Computed values

Within vdW-DF3-opt1, La5YSnSiC2 [Immm, #71] is found to have a mean atomic volume of 26.2 Å3/atom.

Ta2W2MoN5 [P3m1] was studied in AM05, where its mean atomic volume equals 10.2 Å3/atom.

tetragonal silicon(IV) sulfide (uniaxially strained by -3% along [001]) was studied in PET-MAD-S 1.6 (machine-learned potential), where its mean atomic volume equals 22.3 Å3/atom. Experiment gives unstrained SiS2 (I-42d) a volume of 21.34 Å³/atom (diffraction).

Within r2SCAN+D3(BJ)+SOC, TiNb2Mo3 [Cmmm, #65] is found to have a mean atomic volume of 16.1 Å3/atom.

Within r²SCAN, As4Te3 [R-3m, #166] is found to have a mean atomic volume of 26.7 Å3/atom.

Ba3Hf3Sb2P4 [P-1, #2] was studied in r²SCAN, where its mean atomic volume equals 27.1 Å3/atom.

15R-carborundum [R3m, #160] (biaxial ε_∥ = +0.8%, (11-20) plane) was studied in PBEsol, where its mean atomic volume equals 10.5 Å3/atom. As measured, unstrained SiC (P3m1) has a volume of 10.35 Å³/atom (diffraction).

Al6N2P2SbAs [P1, #1] was studied in HSE12s, where its mean atomic volume equals 17.7 Å3/atom.